[r²SCAN] tetragonal SrMgPd2Ga (I-4m2): electrical resistivity at 300 K = 13 μΩ·cm
[GGA-PBEsol] BaAu2InSn (I-4m2): electrical resistivity at 300 K = 22 μΩ·cm
[r²SCAN] tetragonal ScTi2PdN (I4/mcm) (remark: doubtful): electrical resistivity at 300 K = 64 μΩ·cm
[r²SCAN] Ti2AuC (R-3m): electrical resistivity at 300 K = 37 μΩ·cm
[r²SCAN] YZrSnC (P-3m1) (remark: doubtful): electrical resistivity at 300 K = 46 μΩ·cm
[GGA-PBEsol] hexagonal ScZn2 (P-62m): electrical resistivity at 300 K = 39 μΩ·cm
[r²SCAN] RuIrCuAl3 (P2/m): electrical resistivity at 300 K = 10 μΩ·cm
[r²SCAN] hexagonal HfPtSi (P63mc) (remark: doubtful): electrical resistivity at 300 K = 64 μΩ·cm
[GGA-PBEsol] LaIrSiP (P4/nmm): electrical resistivity at 300 K = 36 μΩ·cm
[r²SCAN] tetragonal Ti3W2Ru (P4/mmm): electrical resistivity at 300 K = 26 μΩ·cm
[r²SCAN] tetragonal WPtRu (P4/nmm) (remark: doubtful): electrical resistivity at 300 K = 12 μΩ·cm
[GGA-PBEsol] PtNiSi (P3m1): electrical resistivity at 300 K = 11 μΩ·cm; vs experiment: PtNiSi (P-62m): resistivity = 273 μΩ cm (polycrystal, 300 K, four-probe)
[r²SCAN] cubic Ir2ZnGe (Fm-3m) (remark: doubtful): electrical resistivity at 300 K = 17 μΩ·cm
[GGA-PBEsol] cubic VIr7 (Fm-3m): electrical resistivity at 300 K = 8 μΩ·cm
[r²SCAN] Mg3Ir2RhAl3 (P-62m): electrical resistivity at 300 K = 16 μΩ·cm
[r²SCAN] orthorhombic TaTiSi2 (Amm2), at the lattice parameters of ZrTiSi2: electrical resistivity at 300 K = 39 μΩ·cm
[r²SCAN] HfZrMo2Si2 (Cm): electrical resistivity at 300 K = 52 μΩ·cm
[GGA-PBEsol] tetragonal Ti2HfRh3 (P4/mmm): electrical resistivity at 300 K = 48 μΩ·cm
[GGA-PBEsol] Ti2AgAl8 (P4/mmm): electrical resistivity at 300 K = 31 μΩ·cm
[r²SCAN] hexagonal PtZn3 (P-6m2): electrical resistivity at 300 K = 9 μΩ·cm
[GGA-PBEsol] hexagonal BaCuSn (P63/mmc): electrical resistivity at 300 K = 35 μΩ·cm
[GGA-PBEsol] tetragonal AlSc2Zr (P4/mmm): electrical resistivity at 300 K = 46 μΩ·cm
[GGA-PBEsol] tetragonal HfTiNbAu (P4mm): electrical resistivity at 300 K = 27 μΩ·cm
[r²SCAN] rutile-type iridium dioxide: electrical resistivity at 300 K = 8 μΩ·cm; vs experiment: resistivity = 49 μΩ cm (rutile, 300 K)
[r²SCAN] rhombohedral Ti3NbCN3 (R3m): electrical resistivity at 300 K = 28 μΩ·cm
[GGA-PBEsol] SrAg2Cu (R3m): electrical resistivity at 300 K = 11 μΩ·cm
[GGA-PBEsol] hexagonal NbCoP (P-62m): electrical resistivity at 300 K = 92 μΩ·cm
[r²SCAN] tetragonal Ca2Au (I4/mmm), at the lattice parameters of Ca2Rh: electrical resistivity at 300 K = 10 μΩ·cm
[GGA-PBEsol] delta-hafnium mononitride, ε = +1.6% along [111], all other strain components zero: electrical resistivity at 300 K = 12 μΩ·cm; vs experiment: unstrained HfN (Fm-3m): resistivity = 32 μΩ cm (300 K)
[GGA-PBEsol] hexagonal Cu2SbTe (P-6m2): electrical resistivity at 300 K = 11 μΩ·cm
[GGA-PBEsol] hexagonal Sc4InC2S (P-6m2): electrical resistivity at 300 K = 41 μΩ·cm
[r²SCAN] orthorhombic Mo3Rh5 (Amm2): electrical resistivity at 300 K = 31 μΩ·cm